Computed values

Crystal, Space group, Functional, Result, experiment
ZnHfTeO6, P42nm, r²SCANh, formation enthalpy -2.13 eV per atom, -
ThRu2Si2, "P4/nmm, #129", DFT (r2SCAN), mean atomic volume 17.2 Å3/atom, -
CsTiNbO5, "Pnma, #62", r²SCAN+rVV10, formation enthalpy -3.03 eV per atom, -
As2O3, "P21, #4", r²SCAN+D4, mean atomic volume 17.3 Å3/atom, As2O3 (P21/c): volume 16.56 Å³/atom (diffraction)
Mg(OH)2·H2O, "P21, #4", r²SCAN+D3, mass per unit volume 2.10 g/cc; energy relative to the most stable decomposition products 31 meV/atom, -
Li4CaAs2, "R-3m, #166", r²SCAN+rVV10, formation enthalpy -0.99 eV per atom, -
Lu3YO6, "P21/m, #11", r²SCAN+rVV10, mean atomic volume 12.0 Å3/atom, -
Hg2P2Se6, "C2/c, #15", DFT (r2SCAN), formation enthalpy -0.19 eV per atom, -
CdInCl3, "Pnma, #62", G₀W₀@r²SCAN, "calculated direct–fundamental quasiparticle gap difference (G₀W₀, electron–hole interaction neglected) 0.21 eV", -
NaTaSe2, "P-6m2, #187", DFT (r2SCAN), mean atomic volume 20.3 Å3/atom, -
RbS, "P3121, #152", hybrid DFT (HSE06), calculated E_g 3.11 eV, -
Y2CuO4, I4/mmm, DFT (r2SCAN), mass per unit volume 5.90 g/cc; cohesive energy E_c 6.31 eV per atom, -